hybrid DFT (HSE06) gives B4N4H3F3 [R3, No. 146] a theoretical least direct gap of 6.15 eV.
rev-vdW-DF2 gives BeICl [Immm] a theoretical least direct gap of 4.32 eV.
r2SCAN+rVV10 predicts that KAlSe2 [C2/c, No. 15] (treated as non-magnetic) has a theoretical least direct gap of 3.35 eV.
hybrid DFT (HSE06) gives Bi2InPSe3 [P3m1, No. 156] a theoretical least direct gap of 1.15 eV.
optB86b-vdW gives mercurous bromide [C2/m, No. 12] a theoretical least direct gap of 1.53 eV.
hybrid DFT (HSE06) predicts that LaTaON2 [Pmc21] has a theoretical least direct gap of 2.46 eV. Experiment gives LaTaON2 (alloy, Imma) a band gap of 2.0 eV (optical measurement).
hybrid DFT (HSE06) predicts that GeBrCl [Pnma, No. 62] has a theoretical least direct gap of 3.62 eV.
r2SCAN+rVV10 gives BeAl2Po4 [I-4, No. 82] a theoretical least direct gap of 1.40 eV.
hybrid DFT (HSE06) predicts that pyrite-type SiN2 has a theoretical least direct gap of 7.33 eV.
hybrid DFT (HSE06) gives K2S2O5 [P2_1/m, No. 11] a theoretical least direct gap of 4.84 eV.
r2SCAN+rVV10 gives NaGaI3Br [P21/c] a theoretical least direct gap of 3.07 eV.
hybrid DFT (HSE06) predicts that cesium arsenate [R3m, No. 160] has a theoretical least direct gap of 5.11 eV.
r2SCAN+rVV10 gives ordered CaBr0.5Cl1.5 [P2_1, No. 4] a theoretical least direct gap of 5.65 eV.
hybrid DFT (HSE06) gives Sb2TeSe2 [P-3m1, No. 164] a theoretical least direct gap of 0.89 eV.
hybrid DFT (HSE06) predicts that ScHI2 [R3m, No. 160] has a theoretical least direct gap of 3.23 eV.
HSE06+D3 predicts that LuSI [Pmmn] has a theoretical least direct gap of 3.29 eV, a density of 6.01 g/cm³ and an energy above competing phases of 3 meV/atom. In the lab, LuSI (hexagonal) shows a density of 5.7 g/cm³ (X-ray density).
hybrid DFT (HSE06) gives LiBiOTe [P3m1] a theoretical least direct gap of 1.72 eV.
hybrid DFT (HSE06) predicts that Tl2PO3 [Pbca, No. 61] has a theoretical least direct gap of 3.46 eV.
DFT (r2SCAN) predicts that Be2PdS3 [P-4m2, No. 115] has a theoretical least direct gap of 0.91 eV.
hybrid DFT (HSE06) predicts that Ag2CuAuI4 [I-4] has a theoretical least direct gap of 1.94 eV.
hybrid DFT (HSE06) gives RbTl2BrCl2 [P4/mmm, No. 123] a theoretical least direct gap of 3.64 eV.
hybrid DFT (HSE06) gives BeBrCl [Cmmm, No. 65] a theoretical least direct gap of 5.49 eV.
hybrid DFT (HSE06) gives KOCN [R3m] a theoretical least direct gap of 6.04 eV.
hybrid DFT (HSE06) gives CsCrF6 [R-3, No. 148] a theoretical least direct gap of 2.83 eV.
hybrid DFT (HSE06) predicts that NaGeAs [P6_3mc, No. 186] has a theoretical least direct gap of 1.16 eV.
hybrid DFT (HSE06) gives WOBr3 [P42/mnm] a theoretical least direct gap of 1.16 eV.
hybrid DFT (HSE06) gives Na3PaTe4 [I-43m, No. 217] a theoretical least direct gap of 1.43 eV.
DFT (r2SCAN) gives Sm2ONCl [P3m1, No. 156] (remark: 4f levels left out) a theoretical least direct gap of 2.97 eV.
DFT (r2SCAN) predicts that alpha-zirconium tetrafluoride has a theoretical least direct gap of 5.82 eV.
hybrid DFT (HSE06) gives double perovskite Ba2MgTeO6 a theoretical least direct gap of 4.11 eV, a theoretical band gap with spin-orbit coupling of 4.11 eV, a density of 6.48 g/cm³ and an energy above competing phases of -63 meV/atom.
hybrid DFT (HSE06) predicts that Li2GeF6 [Fm-3m] has a theoretical least direct gap of 8.34 eV, a density of 3.09 g/cm³ and an energy above competing phases of 256 meV/atom.
hybrid DFT (HSE06) gives kesterite copper cadmium germanium sulfide a theoretical least direct gap of 1.62 eV. When Cu2CdGeS4 (orthorhombic, Pmn21) is measured, the band gap is 2.05 eV.